First-principles data

In experiments on unstrained MnPS3 (monoclinic layered, antiferromagnetic, C2/m), the ordered moment is 4.43 μB (for Mn, neutron powder diffraction). With TASK, we obtain for MnPS3 [C2/m] (+1.6% biaxial strain in the (001) plane) a maximum spin magnetic moment on a single atom of 4.438 μ_B.
Calculations on TaNbMo2Ni12 [Pmm2] (-2.25% biaxial strain in the (001) plane) with MACE-MPA-0 (machine-learned potential) yield a ΔE vs. the undeformed cell of 15.10 meV atom⁻¹ and a half-trace of the in-plane stress tensor (compression negative) of -9.050 GPa.
Calculations on AlCoNbRu [P4mm] (uniaxial strain ∥ [001]: -1%) with GGA-PBE yield a N(E) within ~0.2 eV of E_F of 0.704 states/eV per atom, a mean carrier speed at the Fermi energy of 2.877 10⁵ m/s, a ΔE vs. the undeformed cell of 1.070 meV atom⁻¹ and a σ_uniaxial (tensile > 0) of -2.808 GPa.
With GGA-PBEsol, we obtain for Nb2O13Pb4Sn2 [Imm2] a CBM effective mass of 0.35 m_0.
Calculations on BiGaN2 [R-3m] with r²SCAN yield a mean atomic volume of 13.0 A^3/atom.
With LDA, we obtain for BCHf2 [R-3m] (fixed Hf2CN cell) a N(E) within ~0.2 eV of E_F of 0.373 states/eV per atom and a mean carrier speed at the Fermi energy of 6.332 10⁵ m/s.
Calculations on AsGa3Sb2 [Imm2] (uniaxial strain ∥ [010]: -0.5%) with GGA-PBE yield a mean atomic volume of 27.8 A^3/atom.
When Cu (cubic, Fm-3m) is measured, the density is 8.96 g/cm³ (298 K). With GGA-PBEsol, we obtain for Cu [R-3m] a ρ_calc of 9.294 g/cm3, a nearest-neighbor distance averaged over all atoms of 2.518 Å, a lattice parameter a of 2.525 Å, a c-axis lattice parameter of 18.50 Å and a ⟨d⟩ from the Cu site to its 12 NNs of 2.523 Å.
With GGA-PBE, we obtain for ordered Ge0.25Si0.75 [C2/m] (uniaxial strain ∥ [100]: -0.75%) a ΔE vs. the undeformed cell of 0.613 meV atom⁻¹ and a σ_uniaxial (tensile > 0) of -1.214 GPa.
With GGA-PBEsol, we obtain for vacancy-ordered double perovskite Br6Rb2Sn (under biaxial strain of +1.5% in the (110) plane) (remark: without LO-TO splitting) a highest phonon wavenumber at q = 0 (without LO–TO splitting) of 211 1/cm.
In experiments on GaTe0.5Se0.5 (alloy, monoclinic, C2/m), the band gap is 1.8 eV (nanostructure, photoluminescence). With PBE+D3(BJ), we obtain for Ga2TeSe [P-6m2] (-1.6% uniaxial strain along [11-20]) a calculated band gap E_g of 0.32 eV.
Calculations on C3Mo3Sn2Zr2 [P3m1] (P = 12 GPa) with LDA yield a N(E) within ~0.2 eV of E_F of 0.617 states/eV per atom.
Calculations on CHf5N5Nb [P3m1] (P = 4 GPa) with LDA yield a N(E) within ~0.4 eV of E_F of 0.296 states/eV per atom.
With r²SCAN, we obtain for ordered Ge1.5Si1.5N4 [Pm] (under biaxial strain of +1.6% in the (010) plane) a CBM effective mass of 0.35 m_0.
Calculations on ordered Hf0.5Ti0.5O2 [I-4m2] ((001) biaxial strain, ε_∥ = +2.4%, ε_⊥ = 0) with r²SCAN yield a CBM effective mass of 0.89 m_0.
With HSE06@PBE, we obtain for AlGa2P4Tl [Cm] (P = 1.5 GPa) a calculated band gap E_g of 1.84 eV.